CdCl2 (P3m1) by rVV10 -> atomic volume 25.2 Å3/atom; vs experimental value: CdCl2 (R-3m): volume = 24.94 Å³/atom (diffraction)
tetragonal potassium hydrogen sulfide (KHS) (I4/m, no. 87) by PET-OMat-S (machine-learned potential) -> atomic volume 21.2 Å3/atom
orthorhombic AlPd2Zr (Immm, no. 71) by DFT (r2SCAN) (remark: doubtful: a reported test of magnetic order or of stability may not show what is said of it) -> a-axis length 4.602 Å, unit cell dimension b 4.454 Å, length of lattice vector c 6.471 Å
cubic Ba3GeO5 (P-43m, no. 215) by hybrid DFT (HSE06) (remark: doubtful: it includes the strain energy of another functional's geometry) -> formation energy -2.56 eV atom⁻¹